First-principles data

Compound  Symmetry  Case  Theory  Result  lab value
AgInGa₅  P4/mmm  (110) in-plane biaxial strain of +2.4%  DFT-PBEsol  N(E) within ~0.2 eV of EF 0.360 states/eV per atom; average in-plane normal stress (+ tensile, − compressive) 0.886 GPa  -
Y₃Ga₂Al₂N₇  R3m  -  r2SCAN+SOC  electron effective mass m* 0.36 m₀  -
TaMnCu₆  P4/mmm  -  DFT-HSE06  calculated band-gap energy 0.00 eV  -
Pt₃Cu₄  R3m  (0001) in-plane biaxial strain of -2%  PET-OMat-S (machine-learned potential)  ΔE vs. the undeformed cell 12.72 meV/atom; average in-plane normal stress (+ tensile, − compressive) -7.880 GPa  -
Mo₇Ni  Im3̄m  with the lattice vectors of Ta₇Ni  DFT-r2SCAN  N(E) within ~0.2 eV of EF 0.873 states/eV per atom; largest atomic spin magnetic moment 0.000 Bohr magnetons  -
TaAu₂Pd  Pmmn  -  MN12-L  N(E) within ~0.2 eV of EF 0.535 states/eV per atom  -
MnPbF₆  P1̄  with the lattice vectors of MnSnF₆  DFT-PBEsol  magnetic moment 0.00 Bohr magnetons per atom  -
C10H8BCl2N2  P-1  at 2 GPa  HSE06+D3  atomic volume 9.9 Å3/atom  C10H8BCl2N2 (P-1) at ambient pressure: volume 11.18 Å³/atom (100 K, diffraction)